Computed values

AlAs2In2Sb [Imm2]
functional: WC
isotropic shear modulus μ (Hill approximation): 27.60 GPa
Hill-averaged Young's modulus: 70.93 GPa
Poisson's ratio (Voigt–Reuss–Hill average): 0.285
calculated Vickers hardness (empirical relation): 4.167 GPa
polycrystalline P-wave velocity: 4.255 km s⁻¹
transverse sound velocity vt of the polycrystalline aggregate: 2.333 km s⁻¹

NbO9Ru2Sr3 [Cmmm]
functional: MACE-MPA-0 (machine-learned potential)
isotropic shear modulus μ (Hill approximation): 60.03 GPa
Hill-averaged Young's modulus: 159.4 GPa

Li2Mg4CoAu [R-3m]
functional: MACE-MPA-0 (machine-learned potential)
isotropic shear modulus μ (Hill approximation): 27.18 GPa
Hill-averaged Young's modulus: 68.62 GPa
C11: 97.06 GPa
C12: 30.59 GPa
C13: 19.78 GPa
C33: 98.70 GPa

Co2RhRu [P4/mmm]
functional: PET-OMat-S (machine-learned potential)
isotropic shear modulus μ (Hill approximation): 120.6 GPa
Hill-averaged Young's modulus: 293.3 GPa
C11: 268.2 GPa
C12: 90.37 GPa
C13: 139.6 GPa
C33: 282.4 GPa

Te5Zr [Cmcm]
functional: PBE+D3(BJ)
isotropic shear modulus μ (Hill approximation): 11.83 GPa
Hill-averaged Young's modulus: 30.93 GPa
Poisson's ratio (Voigt–Reuss–Hill average): 0.307
expt.: Young's modulus 110 GPa (orthorhombic, single crystal, 298 K, approximate value, flexural mode, vibrating reed)

B3GaN2P2 [P3m1]
functional: GFN1-xTB (tight binding)
isotropic shear modulus μ (Hill approximation): 91.67 GPa
Hill-averaged Young's modulus: 232.8 GPa
C11: 279.6 GPa
C12: 136.2 GPa
C13: 74.78 GPa
C33: 389.6 GPa

Co4Pd [Cmcm]
functional: MEAM (force field)
isotropic shear modulus μ (Hill approximation): 100.7 GPa
Hill-averaged Young's modulus: 264.0 GPa

In4PSb3 [Pmm2]
functional: PET-OMAD-S (machine-learned potential)
isotropic shear modulus μ (Hill approximation): 20.49 GPa
Hill-averaged Young's modulus: 53.49 GPa
Poisson's ratio (Voigt–Reuss–Hill average): 0.305
calculated Vickers hardness (empirical relation): 3.094 GPa
polycrystalline P-wave velocity: 3.630 km s⁻¹
transverse sound velocity vt of the polycrystalline aggregate: 1.922 km s⁻¹

GeSi [Cm]
functional: DFT (PBE)
isotropic shear modulus μ (Hill approximation): 54.87 GPa
Hill-averaged Young's modulus: 132.3 GPa

CFe2Te [Pmc21]
functional: PET-OMat-S (machine-learned potential)
isotropic shear modulus μ (Hill approximation): 54.37 GPa
Hill-averaged Young's modulus: 138.6 GPa
Poisson's ratio (Voigt–Reuss–Hill average): 0.275
polycrystalline P-wave velocity: 4.645 km s⁻¹
transverse sound velocity vt of the polycrystalline aggregate: 2.590 km s⁻¹
elastic Debye temperature θD: 366.3 K

FePtSi4 [R-3m]
functional: PET-OMat-S (machine-learned potential)
isotropic shear modulus μ (Hill approximation): 46.10 GPa
Hill-averaged Young's modulus: 125.7 GPa
C11: 203.3 GPa
C12: 121.4 GPa
C13: 122.8 GPa
C33: 239.7 GPa

BiO6ScTi2 [R3]
functional: PET-OMat-S (machine-learned potential)
isotropic shear modulus μ (Hill approximation): 51.23 GPa
Hill-averaged Young's modulus: 138.1 GPa
C11: 267.0 GPa
C12: 150.8 GPa
C13: 119.9 GPa
C33: 145.2 GPa

α-quartz O2Si
functional: AM05
isotropic shear modulus μ (Hill approximation): 42.07 GPa
Hill-averaged Young's modulus: 84.94 GPa
C11: 80.40 GPa
C12: -4.39 GPa
C13: 5.93 GPa
expt.: shear modulus 44.3 GPa (295 K, Voigt-Reuss-Hill average of measured elastic constants), Young's modulus 76 GPa (quartz, single crystal, whisker, tensile along whisker axis), C11 86.05 GPa (alpha quartz, single crystal), C12 7 GPa (α quartz, single crystal), C13 11.91 GPa (alpha quartz, single crystal)

LaLuO8V2 [I-4m2]
functional: PET-MAD-S 1.6 (machine-learned potential)
isotropic shear modulus μ (Hill approximation): 39.16 GPa
Hill-averaged Young's modulus: 105.7 GPa
C11: 210.4 GPa
C12: 42.39 GPa
C13: 72.19 GPa
C33: 273.8 GPa

hexagonal InN
functional: DFT-LDA
isotropic shear modulus μ (Hill approximation): 56.37 GPa
Hill-averaged Young's modulus: 149.7 GPa
C11: 226.8 GPa
C12: 114.3 GPa
C13: 94.56 GPa
C33: 239.3 GPa
expt.: C12 104 GPa (298 K); InN (P63mc): C11 225 GPa (film, grazing-incidence inelastic x-ray scattering), C13 108 GPa (film, grazing-incidence inelastic x-ray scattering), C33 265 GPa (film, grazing-incidence inelastic x-ray scattering)

GeSnO3 [Pm-3m]
functional: SevenNet-l3i5 (machine-learned potential)
isotropic shear modulus μ (Hill approximation): 65.26 GPa
Hill-averaged Young's modulus: 173.9 GPa
C11: 294.8 GPa
C12: 111.8 GPa
C44: 51.91 GPa
Poisson's ratio (Voigt–Reuss–Hill average): 0.332

4H-Ag [P63/mmc], started as P63/mmc
functional: EAM (force field)
isotropic shear modulus μ (Hill approximation): 29.79 GPa
Hill-averaged Young's modulus: 81.59 GPa
energy relative to the face-centred cubic (fcc) structure: 0.74 meV/atom
Poisson's ratio (Voigt–Reuss–Hill average): 0.369
polycrystalline P-wave velocity: 3.712 km s⁻¹
transverse sound velocity vt of the polycrystalline aggregate: 1.689 km s⁻¹
expt.: Ag (Fm-3m): shear modulus 30.3 GPa (293 K, isotropic aggregate), Poisson's ratio 0.38 (bulk), longitudinal speed of sound 3600 m/s (typical value), transverse speed of sound 1600 m/s; Ag (fcc, Fm-3m): Young's modulus 76 GPa (293 K)

Na2NbO6Sb [P4/mmm]
functional: MACE-MPA-0 (machine-learned potential)
isotropic shear modulus μ (Hill approximation): 101.1 GPa
Hill-averaged Young's modulus: 251.8 GPa
C11: 353.6 GPa
C12: 64.11 GPa
C13: 66.16 GPa
C33: 383.2 GPa

Pb3S2Se [Cmcm]
functional: PET-OMAD-S (machine-learned potential)
isotropic shear modulus μ (Hill approximation): 24.01 GPa
Hill-averaged Young's modulus: 62.38 GPa
largest normal-mode wavenumber at the simulation cell's Brillouin-zone center: 183.5 1/cm
Poisson's ratio (Voigt–Reuss–Hill average): 0.299
polycrystalline P-wave velocity: 3.248 km s⁻¹
transverse sound velocity vt of the polycrystalline aggregate: 1.738 km s⁻¹

ZnSiN2 [P3m1]
functional: PET-OMat-S (machine-learned potential)
isotropic shear modulus μ (Hill approximation): 89.97 GPa
Hill-averaged Young's modulus: 227.7 GPa
C11: 291.2 GPa
C12: 109.7 GPa
C13: 75.36 GPa
C33: 352.6 GPa

S [P3121]
functional: DFT (PBE)
remark: doubtful: it relaxed to a cell whose proportions differ from the given one's by over 8%
isotropic shear modulus μ (Hill approximation): 6.23 GPa
Hill-averaged Young's modulus: 15.61 GPa
C11: 6.87 GPa
C12: 2.78 GPa
C13: 5.02 GPa
expt.: S (Fddd): Young's modulus 19.5 GPa; S (amorphous, glassy): shear modulus 2.1 GPa (273 K)

Sn3Si5 [Pmm2]
functional: GFN1-xTB (tight binding)
isotropic shear modulus μ (Hill approximation): 27.03 GPa
Hill-averaged Young's modulus: 72.37 GPa
Poisson's ratio (Voigt–Reuss–Hill average): 0.339
calculated Vickers hardness (empirical relation): 4.082 GPa
polycrystalline P-wave velocity: 5.232 km s⁻¹
transverse sound velocity vt of the polycrystalline aggregate: 2.585 km s⁻¹

Mg3Se4Zn [Pm-3m]
functional: PET-OMat-S (machine-learned potential)
isotropic shear modulus μ (Hill approximation): 38.95 GPa
Hill-averaged Young's modulus: 95.53 GPa
C11: 109.9 GPa
C12: 32.34 GPa
C44: 39.07 GPa
Poisson's ratio (Voigt–Reuss–Hill average): 0.226

MgZnO2 [P3m1]
functional: DFT (PBEsol)
isotropic shear modulus μ (Hill approximation): 43.17 GPa
Hill-averaged Young's modulus: 116.8 GPa
E − E(Cm): 1.27 meV/atom